| Formula | Symmetry | Case | Theory | Result | observed |
|---|---|---|---|---|---|
| orthorhombic FeGaGe$_2$ | Cmmm | - | DFT-r2SCAN | ΔH$_f$ 0.02 eV atom⁻¹ | - |
| BiVO4 | P21/m | - | DFT-r2SCAN | V/N 12.6 Å3/atom | BiVO4 (Pbcn): volume = 13.51 Å³/atom (diffraction) |
| orthorhombic Cs$_2$V$_2$Te$_2$S | Cmmm | (010) slab | r²SCAN+rVV10 | E$_{vac}$ − E$_{VBM}$ 1.09 eV | - |
| monoclinic RuSiO$_4$ | P2$_1$ | - | DFT-r2SCAN | largest atomic magnetic moment 0.80 μ_B; J$_s$ 0.00 T; absolute value of the spin polarization at E$_F$ 0.00 % | - |